Ag2GeSiTe4 in Fmm2, under uniaxial strain of -2% in the [001] direction
functional: PET-OMat-S (machine-learned potential)
volume: 32 Å³ per atom

intermetallic MnFeCo3Ni3 in Cccm, -2% equibiaxial strain in (001)
functional: PBEsol
volume: 10 Å³ per atom

HfSnMo2O10 in P-1
functional: PBEsol
volume: 17 Å³ per atom

AlGaIn6N6P2 in Cm
functional: r2SCAN
volume: 16 Å³ per atom

intermetallic Ru2CuAl6 in C2/c, under uniaxial strain of -0.5% in the [010] direction
functional: r2SCAN
volume: 16 Å³ per atom

Hf3VCo4 in P4/mmm, +2% biaxial strain in the (001) plane
functional: PBEsol
volume: 15 Å³ per atom

C6H7IO3 in P1
functional: rVV10
volume: 11 Å³ per atom

B2 NiMn in Pm-3m, -1% uniaxial strain along [001]
functional: PBEsol
volume: 12 Å³ per atom
measured: unstrained NiMn (Pm-3m): volume 13.23 Å³/atom (diffraction)

intermetallic Y2NiZn in P21/m, under uniaxial strain of -1.6% in the [001] direction
functional: PBEsol
volume: 21 Å³ per atom

K2Ga2As3 (potassium gallium arsenide) in P21/c
functional: PBEsol
volume: 26 Å³ per atom
measured: volume 25.95 Å³/atom (diffraction)

C15 ZrFe2 in Fd-3m, -1% equibiaxial strain in (001)
functional: PBEsol
volume: 14 Å³ per atom
measured: unstrained ZrFe2 (Fd-3m): volume 14.83 Å³/atom (diffraction)

zirconia in Pca21
functional: PET-MAD-S 1.6 (machine-learned potential)
volume: 11 Å³ per atom
measured: volume 11.28 Å³/atom (diffraction)

HfSiGe2O8 in C2/m, C2/m configuration, 33% heteroatomic pairs
functional: r2SCAN
volume: 10 Å³ per atom

Sn3Ge4Si3 in Imm2, +0.75% equibiaxial strain in (001)
functional: r2SCAN
volume: 26 Å³ per atom

Ge7Si in P-4m2, -1.6% equibiaxial strain in (001)
functional: MACE-MPA-0 (machine-learned potential)
volume: 23 Å³ per atom

Si3C2Sn in P3m1, +1.5% biaxial strain in the (0001) plane
functional: r2SCAN+D3(BJ)-ATM+SOC
volume: 16 Å³ per atom

Hf2Zr2CN3 in P3m1, at 3 gigapascals
functional: PET-OMat-S (machine-learned potential)
volume: 12 Å³ per atom

Re3S2Se2Te2 in P3m1
functional: r2SCAN+D3(BJ)
volume: 22 Å³ per atom

CsY5S8 (cesium yttrium sulfide) in C2/m, -2.4% equibiaxial strain in (001)
functional: PET-OMat-S (machine-learned potential)
volume: 27 Å³ per atom

Ba2OHI in P1
functional: r2SCAN
volume: 29 Å³ per atom

YAlB2O6 in R-3
functional: PBEsol
volume: 10 Å³ per atom

Hg5BeSe5Te in Pmm2
functional: GAM
volume: 31 Å³ per atom

AgLi2IrH6 (silver lithium iridium hydride) in P-3m1, -0.5% equibiaxial strain in (0001)
functional: HSE06
volume: 11 Å³ per atom

intermetallic TaW4Mo4 in I4/mmm
functional: HISS
volume: 16 Å³ per atom